{"compound": "HfV₂Se₆", "space_group": "C2/m", "method": "r2SCAN+rVV10", "shear modulus [GPa]": 18.1, "Young's modulus [GPa]": 46.6, "Poisson ratio": 0.28, "density [g/cm³]": 6.15, "hydrostatic bulk modulus [GPa]": 30.9, "universal anisotropy index": 5.8}
{"compound": "BaAg2SnTeS3", "space_group": "P1", "method": "r2SCAN+rVV10", "shear modulus [GPa]": 14.0, "Young's modulus [GPa]": 36.5, "Poisson ratio": 0.31, "density [g/cm³]": 5.39, "hydrostatic bulk modulus [GPa]": 29.8, "universal anisotropy index": 0.97}
{"compound": "Ta₄C₃", "space_group": "R3m", "method": "r2SCAN", "shear modulus [GPa]": 174, "Young's modulus [GPa]": 438, "Poisson ratio": 0.26, "density [g/cm³]": 14.7, "hydrostatic bulk modulus [GPa]": 299, "universal anisotropy index": 0.12}
{"compound": "CoNiB", "space_group": "Fmmm", "method": "r2SCAN", "shear modulus [GPa]": 124, "Young's modulus [GPa]": 323, "Poisson ratio": 0.30, "density [g/cm³]": 8.28, "hydrostatic bulk modulus [GPa]": 263, "universal anisotropy index": 0.07}
{"compound": "Hf₅Te₄", "space_group": "I4/m", "method": "r2SCAN", "shear modulus [GPa]": 37.5, "Young's modulus [GPa]": 97.7, "Poisson ratio": 0.30, "density [g/cm³]": 10.7, "hydrostatic bulk modulus [GPa]": 83.2, "universal anisotropy index": 0.67}
{"compound": "Ni₃ZnB₂", "space_group": "C2/m", "method": "r2SCAN", "shear modulus [GPa]": 94.8, "Young's modulus [GPa]": 248, "Poisson ratio": 0.31, "density [g/cm³]": 7.93, "hydrostatic bulk modulus [GPa]": 215, "universal anisotropy index": 0.61, "measured": "Poisson's ratio = 0.29 (ceramic, resonant ultrasound spectroscopy)"}
{"compound": "BiCrTe₂", "space_group": "R-3m", "method": "r2SCAN+rVV10", "shear modulus [GPa]": 12.3, "Young's modulus [GPa]": 34.2, "Poisson ratio": 0.39, "density [g/cm³]": 7.28, "hydrostatic bulk modulus [GPa]": 47.5, "universal anisotropy index": 7.1}
{"compound": "SrCaFe₂As₂F₂", "space_group": "P4mm", "method": "r2SCAN", "shear modulus [GPa]": 40.5, "Young's modulus [GPa]": 102, "Poisson ratio": 0.25, "density [g/cm³]": 5.10, "hydrostatic bulk modulus [GPa]": 68.4, "universal anisotropy index": 0.21}
{"compound": "SrAu₆Ge", "space_group": "R-3m", "method": "r2SCAN", "shear modulus [GPa]": 10.3, "Young's modulus [GPa]": 29.9, "Poisson ratio": 0.45, "density [g/cm³]": 12.6, "hydrostatic bulk modulus [GPa]": 90.5, "universal anisotropy index": 36}
{"compound": "LaAs₂P", "space_group": "Pm", "method": "r2SCAN", "shear modulus [GPa]": 41.4, "Young's modulus [GPa]": 103, "Poisson ratio": 0.24, "density [g/cm³]": 5.57, "hydrostatic bulk modulus [GPa]": 65.3, "universal anisotropy index": 0.29}
{"compound": "La₅SbS₄", "space_group": "I4/mmm", "method": "r2SCAN+rVV10", "shear modulus [GPa]": 41.1, "Young's modulus [GPa]": 105, "Poisson ratio": 0.27, "density [g/cm³]": 5.75, "hydrostatic bulk modulus [GPa]": 77.0, "universal anisotropy index": 2.1}
{"compound": "Y₂MnC₄", "space_group": "P-1", "method": "r2SCAN", "shear modulus [GPa]": 62.4, "Young's modulus [GPa]": 161, "Poisson ratio": 0.29, "density [g/cm³]": 5.01, "hydrostatic bulk modulus [GPa]": 125, "universal anisotropy index": 0.66}
{"compound": "Tl₂HgGeTe₄", "space_group": "I-42m", "method": "r2SCAN+rVV10", "shear modulus [GPa]": 12.9, "Young's modulus [GPa]": 33.5, "Poisson ratio": 0.30, "density [g/cm³]": 7.84, "hydrostatic bulk modulus [GPa]": 27.3, "universal anisotropy index": 0.34}
{"compound": "TiSiS", "space_group": "P4/nmm", "method": "r2SCAN", "shear modulus [GPa]": 98.7, "Young's modulus [GPa]": 239, "Poisson ratio": 0.21, "density [g/cm³]": 4.02, "hydrostatic bulk modulus [GPa]": 136, "universal anisotropy index": 0.14}
{"compound": "DyIr2Si2", "space_group": "I4/mmm", "method": "r2SCAN", "shear modulus [GPa]": 116, "Young's modulus [GPa]": 289, "Poisson ratio": 0.25, "density [g/cm³]": 12.3, "hydrostatic bulk modulus [GPa]": 190, "universal anisotropy index": 0.15}
{"compound": "α-ZrI₂", "method": "r2SCAN+rVV10", "shear modulus [GPa]": 15.9, "Young's modulus [GPa]": 39.9, "Poisson ratio": 0.25, "density [g/cm³]": 5.94, "hydrostatic bulk modulus [GPa]": 23.2, "universal anisotropy index": 5.6}
{"compound": "Ca2IrPd3Ge4", "space_group": "P-4m2", "method": "r2SCAN", "shear modulus [GPa]": 40.2, "Young's modulus [GPa]": 108, "Poisson ratio": 0.34, "density [g/cm³]": 7.97, "hydrostatic bulk modulus [GPa]": 109, "universal anisotropy index": 0.18}
{"compound": "CrIr4CuGa2", "space_group": "P4/mmm", "method": "r2SCAN", "shear modulus [GPa]": 104, "Young's modulus [GPa]": 276, "Poisson ratio": 0.32, "density [g/cm³]": 15.8, "hydrostatic bulk modulus [GPa]": 255, "universal anisotropy index": 0.92}
{"compound": "W2Mo", "space_group": "P-3m1", "method": "r2SCAN", "shear modulus [GPa]": 149, "Young's modulus [GPa]": 384, "Poisson ratio": 0.29, "density [g/cm³]": 16.2, "hydrostatic bulk modulus [GPa]": 304, "universal anisotropy index": 0.08}
{"compound": "NaLiS", "space_group": "P4/nmm", "method": "r2SCAN", "shear modulus [GPa]": 26.3, "Young's modulus [GPa]": 64.2, "Poisson ratio": 0.22, "density [g/cm³]": 1.97, "hydrostatic bulk modulus [GPa]": 38.1, "universal anisotropy index": 0.22}
{"compound": "Ca2MnNb2O8", "space_group": "C2/c", "method": "r2SCAN+U", "shear modulus [GPa]": 42.4, "Young's modulus [GPa]": 114, "Poisson ratio": 0.34, "density [g/cm³]": 4.56, "hydrostatic bulk modulus [GPa]": 114, "universal anisotropy index": 0.74}
{"compound": "C₉H₁₀N₄O₄", "space_group": "P-1", "method": "r2SCAN+rVV10", "shear modulus [GPa]": 6.6, "Young's modulus [GPa]": 17.1, "Poisson ratio": 0.30, "density [g/cm³]": 1.59, "hydrostatic bulk modulus [GPa]": 12.8, "universal anisotropy index": 3.7}
{"compound": "Pr₂Co₁₂P₇", "space_group": "P-6", "method": "r2SCAN", "shear modulus [GPa]": 103, "Young's modulus [GPa]": 261, "Poisson ratio": 0.27, "density [g/cm³]": 7.72, "hydrostatic bulk modulus [GPa]": 186, "universal anisotropy index": 0.02}
{"compound": "YRh₂Al₁₀", "space_group": "Cmcm", "method": "r2SCAN", "shear modulus [GPa]": 75.7, "Young's modulus [GPa]": 188, "Poisson ratio": 0.24, "density [g/cm³]": 4.50, "hydrostatic bulk modulus [GPa]": 121, "universal anisotropy index": 0.03}